DFT results

SnTiMg [P4/nmm, No. 129]
functional: r2SCAN
formation enthalpy: -0.28 eV/atom

monoclinic NbAlO$_{4}$
functional: HSE06
cell volume per atom: 11.7 Å³/atom

CdCs$_{2}$Cl$_{4}$ [P2$_{1}$/m, No. 11]
functional: PBE
formation enthalpy: -1.68 eV/atom
lab value: CdCs2Cl4 (I4/mmm): formation enthalpy -1326 kJ/mol (powder, 298.1 K, solution calorimetry)

CoTaB [Pnma, No. 62]
functional: PBE
formation enthalpy: -0.62 eV/atom

CuRb$_{2}$AsSe$_{4}$ [Fddd, No. 70]
functional: HSE06
computed bandgap energy: 1.35 eV

VReBr6 [P-31m]
functional: r2SCAN+U+rVV10
computed bandgap energy: 0.94 eV

NaBiO2 [C2/c]
functional: HSE06
computed lowest direct bandgap: 1.88 eV

ScY$_{2}$GdO$_{6}$ [P$\bar{1}$, No. 2]
functional: PBE
computed lowest direct bandgap: 3.74 eV

AuCuO$_{2}$ [Imma, No. 74]
functional: r2SCAN
magnetic moment: 0.00 μB/atom

AgAuTe [Pc]
functional: r2SCAN+rVV10
computed bandgap energy: 0.54 eV

Ag$_{2}$Cs$_{2}$F$_{5}$ [P4/mmm, No. 123]
functional: r2SCAN
density: 5.39 g/cm3
energy above the convex hull of competing phases: 13 meV per atom
atomisation energy per atom: 3.34 eV/atom
Fermi-level density of states: 0.23 per eV per atom

HfCrNaTe$_{4}$ [Cm, No. 8]
functional: r2SCAN
cell volume per atom: 31.4 Å³/atom